Calculated properties

## B1 SrO, ε_biax = -0.8% in the (001) plane
r2SCAN+D3(BJ)-ATM results
mean atomic volume: 17 Å3/atom
lab value: unstrained SrO (Fm-3m): volume 17.01 Å³/atom (diffraction)